Simulation summary

With r2SCAN+rVV10, we obtain for La4Sb3Se (space group P2/c, No. 13) a volume of 33 Å³/atom. With DFT-r2SCAN, we obtain for La2Mg4IrCu (space group Amm2, No. 38) a volume of 23 Å³/atom. Calculations on Ru2ZnSi2 (space group P4/mbm) with DFT-r2SCAN yield a volume of 14 Å³/atom. Calculations on VIr2Pt (space group P4/mmm, No. 123) with DFT-r2SCAN yield a volume of 14 Å³/atom. With DFT-r2SCAN, we obtain for Cu5Al (space group P-62m) a volume of 12 Å³/atom. Calculations on Hf5FeCo4 (space group P4/mmm, No. 123) with DFT-r2SCAN yield a volume of 16 Å³/atom. With DFT-r2SCAN, we obtain for LaNpN2Te (space group Cmcm, No. 63) a volume of 21 Å³/atom. With DFT-r2SCAN, we obtain for Y2VIr4Si3 (space group P-4m2, No. 115) a volume of 17 Å³/atom. Calculations on ZrCuGeP (space group P4/nmm, No. 129) with DFT-r2SCAN yield a volume of 16 Å³/atom. Calculations on Hf2AgZn (space group P4mm, No. 99) with DFT-r2SCAN yield a volume of 19 Å³/atom. Calculations on CuMnSnS4 (space group Imma, No. 74) with DFT-r2SCAN yield a volume of 19 Å³/atom. With DFT-r2SCAN, we obtain for La8Sn5Te (space group I-4) a volume of 34 Å³/atom. Calculations on W3MoTe2Se4S2 (space group P3m1) with r2SCAN+rVV10 yield a volume of 21 Å³/atom. With DFT-r2SCAN, we obtain for Nb2VRu5 (space group Pbam, No. 55) a volume of 15 Å³/atom. With DFT-r2SCAN, we obtain for MgNi2Sn (space group P63/mmc) a volume of 15 Å³/atom. In experiments on MgNi2Sn (Fm-3m), the volume is 14.17 Å³/atom (diffraction). With r2SCAN+rVV10, we obtain for CsAg2I2Cl (space group Cmcm, No. 63) a volume of 36 Å³/atom. With DFT-r2SCAN, we obtain for CaIrIn6 (space group P4/mmm, No. 123) a volume of 25 Å³/atom. Calculations on CaCuScTe3 (space group C2/m, No. 12) with r2SCAN+rVV10 yield a volume of 27 Å³/atom. Calculations on C15H15NO4 (space group P-1, No. 2) with r2SCAN+rVV10 yield a volume of 9 Å³/atom. Calculations on TlHg2PuBr8 (space group P-1, No. 2) with r2SCAN+rVV10 yield a volume of 34 Å³/atom. With DFT-r2SCAN, we obtain for LaRhHg (space group Cmcm) a volume of 24 Å³/atom. With r2SCAN+rVV10, we obtain for SrSn4Te6 (space group P1, No. 1) a volume of 35 Å³/atom. With DFT-r2SCAN, we obtain for ZrCrB4 (space group Cmmm, No. 65) a volume of 9 Å³/atom. With r2SCAN+rVV10, we obtain for KTl4Cl5 (space group Immm, No. 71) a volume of 32 Å³/atom.